Computed values

silicon monophosphide (P-3m1, trigonal) ((0001)-plane biaxial strain: -0.5%) was studied in r²SCAN50, where its computed electronic band gap equals 3.08 eV. When unstrained SiP (Cmc21) is measured, the band gap is 1.71 eV.
Sc2CuLiTe4 (I-42m, tetragonal) was studied in HSE12, where its computed electronic band gap equals 2.56 eV.
Within HSE06, Cd6SeTe5 (P-4m2, tetragonal) is found to have a computed electronic band gap of 1.53 eV.
Within HISS+SOC, chalcopyrite zinc tin diphosphide (I-42d, tetragonal) (uniaxial [110] strain of -3%) is found to have a computed electronic band gap of 1.93 eV. When unstrained ZnSnP2 (I-42d) is measured, the band gap is 1.45 eV (298 K).
rubidium germyl (P2_1/m, monoclinic) was studied in HSE06, where its computed electronic band gap equals 3.23 eV.
tetrafluoroethene (P2_1/c, monoclinic) (under an applied pressure of 4 GPa) was studied in HSE06+D3 (remark: doubtful: two programs disagree under rVV10), where its computed electronic band gap equals 6.92 eV.
Within r2SCAN, ZnSrLiF6 (P312, trigonal) ((0001)-plane biaxial strain: +1.5%) is found to have a computed electronic band gap of 0.00 eV.
Within rev-vdW-DF2, Ag3SeF (R3, rhombohedral) is found to have a computed electronic band gap of 0.42 eV.
B2AsP (R3m, rhombohedral) (periodic 4/4 multilayer) was studied in HSE06, where its computed electronic band gap equals 1.59 eV.
Within rVV10, TlCdFBr2 (P21/m) is found to have a computed electronic band gap of 2.83 eV.
Within PBE0, Na2GeBr2Cl2 (Cmmm, orthorhombic) (uniaxial [010] strain of +2%) is found to have a computed electronic band gap of 4.38 eV.
YTiCu2 (P4/mmm) was studied in vdW-DF-cx, where its computed electronic band gap equals 0.00 eV.
Within M11-L, BiAl2SbO8 (Cmmm, orthorhombic) is found to have a computed electronic band gap of 0.66 eV.
Within B3LYP, GaB3As3Sb (P3m1, trigonal) is found to have a computed electronic band gap of 1.21 eV.
Within HSE06, Zn2MgSe2Te (Cm, monoclinic) is found to have a computed electronic band gap of 1.43 eV.
Within HSE06, Ca3SiO (Imma, orthorhombic) is found to have a computed electronic band gap of 0.53 eV. As measured, it has a band gap of 0.87 eV (powder, diffuse reflectance).